DFT results

Within DFT (PBEsol), rhombohedral perovskite lanthanum aluminum oxide (under biaxial strain of -2% in the (0001) plane) is found to have an average volume per atom of 10.5 Å³ per atom. Experiment gives unstrained LaAlO3 (R-3c) a volume of 10.85 Å³/atom (diffraction).

orthorhombic lanthanum dititanate (Cmc2₁) was studied in PET-OMat-S+D3(BJ) (machine-learned potential), where its average volume per atom equals 12.7 Å³ per atom. Experiment gives La2Ti2O7 (P21) a volume of 12.65 Å³/atom (diffraction).

trigonal Ti₅NbN₆ (P-3m1) was studied in r2SCAN meta-GGA, where its formation energy per atom equals -1.84 eV per atom.

Within PBE0, HT-clinoenstatite magnesium metasilicate (under biaxial strain of -3% in the (001) plane) is found to have a calculated lowest direct band-gap energy E_dir of 7.580 eV. In the lab, unstrained MgSiO3 (enstatite, Pbca) shows a band gap of 8.8 eV (300 K, normal-incidence specular reflectance).

Within DFT (PBE), orthorhombic YScAlN₃ (Imm2) (under 8 GPa pressure) is found to have an orientationally averaged effective hole mass (harmonic average) of 0.387 m₀.

Within PBE+D3(BJ), hexagonal TaMoN₂Cl₂ (P-6m2) is found to have a calculated density of 7.397 g/cc, an average nearest-neighbor distance ⟨d_NN⟩ of 2.289 Å, a lattice parameter a of 3.019 Å, a c of 10.69 Å and a ⟨d_NN⟩ (N site, 3-fold coordination) of 2.076 Å.

tetragonal elemental iron (I4/mmm) ([001] axis strained uniaxially by +2.4%) was studied in DFT (PBE), where its net spin moment equals 0.00 μB per atom. Experimentally, Fe (bct, I4/mmm) has a saturation moment per atom of 2.2 μB (40 K, 0.8 nm film on MgO(001), Au capped, polarised neutron reflection).

cubic lead hafnium oxide (Pm-3m) was studied in PBE+U, where its electron band mass equals 0.27 m₀.